Calculated properties

Task: estimate the GGA-PBE result for NaCl-type lanthanum bismuthide.
Answer: mean atomic volume 37 Å3/atom

Task: estimate the MACE-MPA-0 (machine-learned potential) result for Mn2Ni4PbGa (R-3m, no. 166).
Answer: elastic stiffness constant C44 40.34 GPa, polycrystalline Poisson's ratio ν (Hill average) 0.372, longitudinal sound velocity v_l (polycrystalline) 4.324 km s⁻¹, polycrystalline shear wave velocity 1.955 km s⁻¹ and Debye temperature from elastic constants 273.8 K

Task: estimate the GGA-PBE result for MgRh2Sn (Fm-3m, no. 225).
Answer: mean atomic volume 16 Å3/atom

Task: estimate the GGA-PBE result for Hf2TiSiO8 (Cmm2).
Answer: mean atomic volume 11 Å3/atom

Task: estimate the PET-MAD-S 1.6 (machine-learned potential) result for PbSnSeTe (P4/mmm, no. 123) (-1.5% uniaxial strain parallel to [100]).
Answer: mean atomic volume 31 Å3/atom

In the lab, Sr3MgNb2O9 (P-3m1) shows a = 5.638, c = 6.92 Å (hexagonal perovskite, ceramic, 298 K) and a density of 5.378 g/cm³ (hexagonal perovskite, ceramic, X-ray density).
Q: What does GGA-PBE give for strontium magnesium niobate (Sr3MgNb2O9) (P-3m1, no. 164)?
A: The lattice parameter a is 5.705 Å, the unit-cell parameter c is 7.004 Å, the volumetric mass density is 5.190 g/cm3 and the average nearest-neighbor distance is 2.145 Å.

In experiments on unstrained Si3N4 (P63/m), the volume is 10.40 Å³/atom (295 K, diffraction).
Q: What does SevenNet-l3i5+D3(BJ) (machine-learned potential) give for willemite-II Si3N4 (I-43d) (+1% biaxial strain in the (111) plane)?
A: The mean atomic volume is 10 Å3/atom.

Task: estimate the PET-OMat-S (machine-learned potential) result for SrCr2As2 (I4/mmm, no. 139) (uniaxial ε_[001] = +3.6%, ε_⊥ = 0) (remark: doubtful: it relaxed to a cell whose proportions differ from the given one's by over 8%).
Answer: strain energy per atom 5.125 meV atom⁻¹ and uniaxial stress (tension positive) 2.231 GPa

Q: What does r²SCAN give for ordered KTa0.5Nb0.5O3 (P4mm, no. 99) (biaxially strained by +1% in the (001) plane)?
A: The strain energy per atom is 2.934 meV atom⁻¹ and the ⟨σ_∥⟩ (tension positive) is 4.031 GPa.

Q: What does GGA-PBEsol give for ordered Na0.5Li0.5MgF3 (Amm2, no. 38) (biaxially strained by +1% in the (100) plane)?
A: The mean atomic volume is 11 Å3/atom.

Task: estimate the r2SCAN+D3(BJ) result for NbPtS4 (P2/m, no. 10).
Answer: ⟨d_NN⟩ (S site, 3-fold coordination) 2.443 Å

Q: What does optB88-vdW give for TiMoS4 (P-6m2, no. 187)?
A: The total density of states (TDOS) at E_F is 0.227 states/eV per atom.